Task: estimate the rev-vdW-DF2 result for the point defect Zr$_\text{Ti}$ in 1T-titanium diselenide (1-in-9 replacement).
Answer: DOS near E$_{F}$ (about ±0.4 eV) 0.357 states/eV per atom

Task: estimate the PBE result for the (101) L10 NiFe surface [P4/mmm, tetragonal] (12.3 Å slab).
Answer: net magnetic moment μ 1.68 μ_B/atom

Task: estimate the PBEsol result for Rh$_{3}$Se$_{8}$ [R$\bar{3}$, rhombohedral].
Answer: mean atomic volume 19.0 A^3/atom
Experimentally, Rh3Se8 (R-3) has a volume of 19.54 Å³/atom (diffraction).

Task: estimate the rev-vdW-DF2 result for a 2D sheet of ZrSnS$_{4}$ [P2/m, monoclinic] (layer count 1).
Answer: formation energy from the elements -0.97 eV/atom

Q: What does WC give for the point defect F$_\text{O}$ (next to 2 Al) in ScAlO$_{3}$ (scandium aluminate) [R32, rhombohedral] (16.7% F-doped)?
A: The total spin magnetic moment of the cell is 1 Bohr magnetons and the highest spin moment of any atom is 0.335 Bohr magnetons.

Q: What does r²SCAN give for O substituting for N (site 1 of 2) in TaNbN [P31m] (1 in 9)?
A: The cell length a is 5.296 Å, the c-axis lattice parameter is 4.973 Å, the average bond length at the dopant site (6 nearest neighbors) is 2.198 Å and the relative change in mean atomic volume is 0.170 %.

Q: What does PBEsol give for the point defect Ge$_\text{B}$ in calcite-type gallium borate (1-in-8 replacement)?
A: The ΔE$_{sub}$ is 5.24 eV.

Q: What does HSE06 give for the (110) zinc-blende gallium antimonide surface [F$\bar{4}$3m, cubic] (12.8 Å slab)?
A: The ionization potential is 4.85 eV.
As measured, it has an ionisation energy of 4.76 eV (single crystal, (110) face, photoelectric threshold).